At the r2SCAN meta-GGA level, PdPt4Si in I4/mcm shows a volume of 14.8 Å³/atom.

At the r2SCAN+rVV10 level, NaTl2CoCl6 in Fm-3m shows a volume of 23.6 Å³/atom.

At the r2SCAN meta-GGA level, LiIr3B4 in P63/m shows a volume of 10.3 Å³/atom.

At the r2SCAN+U level, Bi2CoAlO6 in R3 shows a volume of 11.1 Å³/atom.

According to r2SCAN meta-GGA, IrGaSn in R-3m has a volume of 19.3 Å³/atom.

According to r2SCAN meta-GGA, ThAu in Cmcm has a volume of 26.1 Å³/atom.

According to r2SCAN meta-GGA, Ba2ScRh3 in R-3m has a volume of 22.1 Å³/atom.

At the rev-vdW-DF2 level, 2H-CdI2 in P-3m1 shows a volume of 36.0 Å³/atom. Measurements on CdI2 (P3m1) find a volume of 35.47 Å³/atom (diffraction).

According to r2SCAN meta-GGA, Ba2Pd2P2H in P21 has a volume of 22.0 Å³/atom.

At the r2SCAN+rVV10 level, Hf2Pb in P4/nmm shows a volume of 24.6 Å³/atom.

According to r2SCAN meta-GGA, TlBi2CuS4 in P2/m has a volume of 25.0 Å³/atom.

At the r2SCAN meta-GGA level, Rb2Zn3S4 in Ibam shows a volume of 24.0 Å³/atom.

According to r2SCAN meta-GGA, Nb4FeP in P4/mcc has a volume of 15.8 Å³/atom.

At the r2SCAN meta-GGA level, Li2TeO4 in P2/c shows a volume of 10.8 Å³/atom. In experiments on Li2TeO4 (P4122), the volume is 10.82 Å³/atom (diffraction).

At the r2SCAN+rVV10 level, LaHfIr2 in Cmcm shows a volume of 20.5 Å³/atom.

At the r2SCAN meta-GGA level, YBe2 in P6/mmm shows a volume of 16.8 Å³/atom.